Computed values

With HSE12+SOC, we obtain for a 2D form of HfZrPtSe6 [Cm] (2L) an electron affinity of 4.4 eV.

With PET-OMat-S (machine-learned potential), we obtain for the point defect Co_Mn in MnPtPd2 [P4/mmm] (substitution level 1/8) a substitution energy of 1.2 eV.

With r2SCAN meta-GGA, we obtain for SrLa2Ir6Si6 [Fmmm] a volume of 18 Å³/atom.

With DFT-LDA, we obtain for the point defect Nb_In in Bi2Te3-type In2Te3 (substitution level 1/14) a density of states within about 0.4 eV of the Fermi level of 0.355 states/eV per atom.

Calculations on a (11-20)-oriented surface of Ti2CoAl [R3m] (7.1 Å thin film) with DFT (PBEsol) yield a calculated band gap of 0.0 eV.

Calculations on AgCuSb [P4/nmm] with DFT (PBEsol) yield a volume of 18 Å³/atom.

With DFT (PBEsol), we obtain for the point defect Ga_Hf (4-fold site) in Hf3Si2 [P4/mbm] (substitution level 1/18) a substitution energy of 1.3 eV.

With HSE12s, we obtain for B substituting for N in δ-WN [P-6m2] (1 in 18) (remark: doubtful: the cell isn't fully relaxed) a density of states within about 0.4 eV of the Fermi level of 0.393 states/eV per atom.

Calculations on the (110) surface of Ta4Ru [I4/m] (5.1 Å film) with HSE06 hybrid DFT (remark: doubtful: it includes the strain energy of another functional's geometry) yield a surface energy of 3.5 J/m2.

Calculations on a (101)-oriented surface of ZnAl2Se4 [I-42m] (9.7 Å thin film) with sX-LDA yield a calculated smallest direct gap of 2.664 eV. In experiments on bulk ZnAl2Se4 (I-4), the band gap is 3.52 eV (13 K, optical energy gap).

Calculations on Al3P2As [Cmc2_1] with vdW-DF3-opt1 yield a calculated widest gap near the Fermi level of 1.806 eV and a calculated gap between filled and empty levels of 1.806 eV.

Calculations on a 2D form of CuAlTe2 with HSEsol yield a calculated widest gap near the Fermi level of 1.950 eV and a calculated gap between filled and empty levels of 1.950 eV.